First-principles data

| Compound | Symmetry | Case | Functional | Result | experimental value |
|---|---|---|---|---|---|
| silicon dioxide | #182 | tin dopant on a silicon site, on 1 of 12 sublattice sites | PBEsol | lattice constant a 5.120 Å; lattice constant c 8.717 Å; mean distance from the doped site to its 4 nearest neighbours 1.921 Å; change in volume per atom 3.032 % | - |
| LiAsSe2 | C2/m | - | PBEsol | lattice constant a 7.695 Å; lattice constant b 7.679 Å; lattice constant c 5.568 Å; density 4.848 g/cm³; mean distance to the nearest neighbour 2.493 Å; β of the conventional cell 93.23 ° | - |
| ordered Ta0.5Nb0.5Co2 | #216 | manganese dopant on a cobalt site, on 1 of 16 sublattice sites | PBEsol | lattice constant a 6.648 Å; mean distance from the doped site to its 6 nearest neighbours 2.333 Å; change in volume per atom 0.491 % | - |
| KRbSn2O3 | #166 | - | LDA | lattice constant a 5.948 Å; lattice constant c 14.27 Å | - |
| magnesium metagermanate | #155 | - | PBEsol | lattice constant a 5.012 Å; lattice constant c 13.36 Å | - |
| TlInP2 | Cm | under -2% of biaxial strain in the (11-20) plane ({110} on the underlying cubic axes) | PBE | lattice constant a 7.245 Å; lattice constant b 4.328 Å; lattice constant c 7.243 Å | - |
| Sr2Ni2SiGe | Pmm2 | Fe substituting for Ni (next to 2 Ge and 1 Si), 25% Fe | PBEsol | lattice constant a 4.003 Å; lattice constant b 4.636 Å; lattice constant c 6.935 Å; mean distance from the doped site to its 3 nearest neighbours 2.324 Å; change in volume per atom 0.684 % | - |
| HfSi3O8 | #12 | nitrogen dopant on an oxygen site (site 2 of 3), 12.5% N-doped | PBEsol | lattice constant a 8.389 Å; lattice constant b 5.938 Å; lattice constant c 4.346 Å; mean distance from the doped site to its 2 nearest neighbours 1.774 Å; change in volume per atom 1.142 % | - |
| CuAl2SiN4 | P-6m2 | - | PBEsol | lattice constant a 3.164 Å; lattice constant c 9.124 Å | - |
| SnSi3Ge4 | P1 | - | PBE | lattice constant a 4.071 Å; lattice constant b 7.051 Å; lattice constant c 13.48 Å | - |
| Sn2GeSiO8 | #82 | - | PBE | lattice constant a 4.791 Å; lattice constant c 10.95 Å | - |
| SnSi5Ge6 | #6 | carbon dopant on a germanium site (site 1 of 6), on 1 of 12 sublattice sites | r²SCAN | lattice constant a 6.807 Å; lattice constant b 3.904 Å; lattice constant c 9.601 Å; mean distance from the doped site to its 4 nearest neighbours 2.063 Å; change in volume per atom -5.121 % | - |
| Bi2TeSe | R-3m | - | PBEsol | lattice constant a 4.670 Å; lattice constant c 18.68 Å; density 8.817 g/cm³; mean distance to the nearest neighbour 3.074 Å; shortest distance between two atoms 3.032 Å | - |
| NiPS3 | C2/m | Cl substituting for S (site 1 of 2), 1 in 18 | PBE+D3(BJ) | lattice constant a 5.773 Å; lattice constant b 9.990 Å; lattice constant c 6.543 Å; mean distance from the doped site to its nearest neighbour 2.034 Å; change in volume per atom 1.795 % | - |
| InTe | R3m | - | PBE+D3(BJ) | lattice constant a 4.326 Å; lattice constant c 26.05 Å; density 5.720 g/cm³; mean distance to the nearest neighbour 2.826 Å; mean spacing of the layers 8.684 Å | InTe (I4/mcm): density = 6.29 g/cm³ (298 K) |
| ZnSnAl4O8 | #12 | nitrogen dopant on an oxygen site (next to 3 Al), 12.5% N-doped | PBEsol | lattice constant a 10.14 Å; lattice constant b 5.927 Å; lattice constant c 5.824 Å; mean distance from the doped site to its 3 nearest neighbours 1.917 Å; change in volume per atom -2.244 % | - |
| ordered Mg0.5Zn0.5O | #160 | - | LDA | lattice constant a 3.195 Å; lattice constant c 31.15 Å; density 4.401 g/cm³; mean distance to the nearest neighbour 1.950 Å; shortest distance between two atoms 1.945 Å | - |
| Co2PtNi | #47 | zinc dopant on a platinum site, 25% Zn-doped | PBEsol | lattice constant a 2.534 Å; lattice constant b 3.602 Å; lattice constant c 5.070 Å; mean distance from the doped site to its 12 nearest neighbours 2.565 Å; change in volume per atom -1.515 % | - |
| NbMo2 | #69 | tantalum dopant on a niobium site, 25% Ta-doped | PBE | lattice constant a 3.207 Å; lattice constant b 4.560 Å; lattice constant c 13.53 Å; mean distance from the doped site to its 8 nearest neighbours 2.795 Å; change in volume per atom 0.181 % | - |
| Sn2S3Se | C2/m | - | PBE+D3(BJ) | lattice constant a 24.31 Å; lattice constant b 3.714 Å; lattice constant c 6.421 Å; β of the conventional cell 105.2 ° | - |
| Ga3Al3P4Sb2 | #25 | arsenic dopant on an antimony site (next to 4 Ga), on 1 of 4 sublattice sites | PBEsol | lattice constant a 3.985 Å; lattice constant b 11.98 Å; lattice constant c 5.628 Å; mean distance from the doped site to its 4 nearest neighbours 2.468 Å; change in volume per atom -1.866 % | - |
| MgBe2As2 | #164 | - | r²SCAN | lattice constant a 3.779 Å; lattice constant c 6.416 Å; density 4.021 g/cm³; mean distance to the nearest neighbour 2.389 Å; shortest distance between two atoms 2.295 Å | a = 3.781 Å (Guinier powder X-ray diffraction) |
| CoNi3Al4 | R-3m | Mn substituting for Co, 1 in 4 | PBEsol | lattice constant a 4.037 Å; lattice constant c 19.83 Å; mean distance from the doped site to its 8 nearest neighbours 2.472 Å; change in volume per atom 0.346 % | - |
| Na9Sb2P | #12 | tellurium dopant on an antimony site, on 1 of 4 sublattice sites | PBEsol | lattice constant a 9.033 Å; lattice constant b 15.63 Å; lattice constant c 5.164 Å; mean distance from the doped site to its 14 nearest neighbours 3.492 Å; change in volume per atom 2.037 % | - |
| BaSrF4 | R-3m | K substituting for Ba, 1 in 4 | PBE | lattice constant a 4.288 Å; lattice constant c 21.15 Å; mean distance from the doped site to its 8 nearest neighbours 2.778 Å; change in volume per atom 0.211 % | - |
| PbSiC2 | #160 | indium dopant on a lead site, at a (0001) biaxial strain of -1% (ordered structure's axes), site fraction 1/7 | PBE | lattice constant a 3.384 Å; lattice constant c 17.08 Å; mean distance from the doped site to its 4 nearest neighbours 2.187 Å; change in volume per atom 0.083 % | - |
| copper | #225 | substitutional zinc atom, on 1 of 27 sublattice sites | r²SCAN | lattice constant a 3.586 Å; mean distance from the doped site to its 12 nearest neighbours 2.547 Å; change in volume per atom 0.645 % | - |
| AlBN2 | Pm | - | PBEsol | lattice constant a 3.128 Å; lattice constant b 2.783 Å; lattice constant c 4.418 Å | - |
| LAH | #215 | cadmium dopant on an aluminum site, on 1 of 8 sublattice sites | PBEsol | lattice constant a 4.043 Å; mean distance from the doped site to its 4 nearest neighbours 1.798 Å; change in volume per atom 1.155 % | - |
| WC-type CrC | P-6m2 | - | PBEsol | lattice constant a 2.676 Å; lattice constant c 2.606 Å; density 6.577 g/cm³; mean distance to the nearest neighbour 2.021 Å; shortest distance between two atoms 2.021 Å | - |
| cadmium(II) sulfide | - | film, in (11-20) orientation,, slab thickness of about 8 Å | PBEsol | lattice constant a 6.721 Å; lattice constant b 7.153 Å; mean distance to the nearest neighbour 2.463 Å; height between the outermost atoms 6.479 Å | - |
| InAlCTe | #160 | - | PBEsol | lattice constant a 3.858 Å; lattice constant c 20.48 Å | - |